Calculated properties

With DFT (PBEsol), we obtain for Nb₂Fe in I4/mmm a computed VBM–CBM gap of 0.00 eV.
Calculations on In6Ga2PNAs6 in P1 with HSE06 hybrid DFT (remark: doubtful: the gap is so narrow that the bands may be crossed or inverted) yield a computed VBM–CBM gap of 0.02 eV.
With HSE06 hybrid DFT, we obtain for Ag₄Au₅Cu in P2/m a computed VBM–CBM gap of 0.00 eV.
Calculations on MgNiN (1 1 0) in P4/mmm (film thickness 11.0 Å) with HSE06 hybrid DFT yield a computed VBM–CBM gap of 0.00 eV.
Experimentally, ZrO2 (phase not stated) has a band gap of 5.6 eV. Calculations on ZrO₂ in C2/m with HSE06 hybrid DFT yield a computed VBM–CBM gap of 5.73 eV.
In experiments on WSSe (P3m1), the optical gap is 1.89 eV (film, 1 layer, 4 K, reflectance contrast and photoluminescence). With HSE06+D3, we obtain for WSSe in Pnnm a computed VBM–CBM gap of 1.57 eV.
Calculations on orthorhombic perovskite SrNbO₃ (0 0 1) (film thickness 5.7 Å) with HSE06 hybrid DFT yield a computed VBM–CBM gap of 0.00 eV.
With HSE06 hybrid DFT, we obtain for Cs₂MgSnS₄ in I-42m a computed VBM–CBM gap of 3.57 eV.
Calculations on Sc₅Ru₄In (1 1 0) in P4/mmm (film thickness 6.8 Å) with HSE06 hybrid DFT yield a computed VBM–CBM gap of 0.00 eV.
Calculations on Y₂GaTe (0 0 1) in Cmcm (film thickness 10.3 Å) with HSE06 hybrid DFT yield a computed VBM–CBM gap of 0.00 eV.
Calculations on Ca₃La₄ (1 0 1) in I4/mmm (film thickness 11.1 Å) with HSE06 hybrid DFT yield a computed VBM–CBM gap of 0.00 eV.
Calculations on the (11-20) surface of BaPdAgZn in R3m (4.5 Å film) with DFT (PBEsol) yield a computed VBM–CBM gap of 0.00 eV.
With r2SCAN meta-GGA, we obtain for Fe₃As (0001) in P6₃/mmc (film thickness 6.3 Å) a computed VBM–CBM gap of 0.00 eV.
Experiment gives bulk SrSnO3 (Pnma) a band gap of 4.0 eV (approximate value). Calculations on SrSnO₃ (1 1 0) in Cmcm (film thickness 12.2 Å) with HISS yield a computed VBM–CBM gap of 4.28 eV.
Calculations on ZrNbCAs (11-20) in P-3m1 (film thickness 5.0 Å) with BEEF-vdW yield a computed VBM–CBM gap of 0.00 eV.
Calculations on the (110) surface of MgCd2Te3 in Cmc21 (9.0 Å film) with GAM yield a computed VBM–CBM gap of 1.93 eV.